DFT results

| formula | symmetry | case | functional | remark | result | lab value |
|---|---|---|---|---|---|---|
| ordered Mg₁.₅Cd₁.₅Sb₂ | No. 205 | temperature: 300 | Boltzmann equation in PET-MAD, on a structure that the potential relaxed and DFT didn't | - | MLIP-BTE ⟨κ_lat⟩ at room temperature 0.55 W/m-K; lattice thermal conductivity (LTC) along the highest-LTC direction, MLFF-based BTE, 300 K 0.55 W/m-K; κL along the lowest-κ direction at room temperature (MLIP, BTE) 0.55 W/m-K; anisotropy factor κ_lat(max)/κ_lat(min) at room temperature from the BTE with MLIP force constants 1.00; mean phonon thermal conductivity κph at room temperature for isotopically pure material (Boltzmann transport, machine-learned force field) 0.55 W/m-K; MLIP-predicted mean relative line width of the phonon modes at room temperature from the Peierls-Boltzmann equation 6.68 % | - |
| Rh₃InS₆ | No. 141 | temperature: 900, bands: hse06, carriers: holes, doping: 19 | perturbation theory (r2SCAN) | - | electronic dielectric constant supplied to AMSET 12.6 | - |
| NaKSb₂O₆ | No. 148 | - | DFT-HSE06 | - | calculated min. direct gap 4.80 eV | - |
| TiO₄Se | No. 12 | - | DFT-r2SCAN | - | high-frequency dielectric constant 4.79 | - |
| Pt₄Cu₅O₉ | No. 121 | - | r2SCAN+U | - | theoretical density 9.74 g/cc; signed distance to the hull of all other phases (positive above) 25 meV atom⁻¹ | - |
| InS | I4/mcm | - | DFT-r2SCAN | - | volume 25.6 Å³ per atom | InS (Pnnm): volume 23.29 Å³/atom (diffraction) |
| Mo₃Ta (110) surface | No. 123 | - | DFT-r2SCAN | - | surface energy γ 3.05 J/m2 | - |
| SnMg₂Li₆S₆ | No. 148 | - | DFT-r2SCAN | - | magnetic moment per atom 0.00 μ_B/atom | - |
| BeZr₂Sc₂Y₂B₁₁ | No. 187 | spin-orbit: if heavy | isotropic Eliashberg theory in r2SCAN | - | isotropic Eliashberg Tc (r2SCAN, SOC-corrected where applicable) 0.7 K | - |
| Ni₄TiHf₃Ge₄ | No. 121 | - | DFT-r2SCAN | - | bulk elastic modulus 157 GPa | - |
| Fe₂CuP₂N₅ | No. 36 | - | r2SCAN+rVV10 | - | formation energy -0.33 eV per atom | - |
| YTm₃O₆ | No. 206 | - | DFT-HSE06 | 4f levels left out | calculated min. direct gap 5.73 eV; calculated Eg (with SOC) 5.69 eV | - |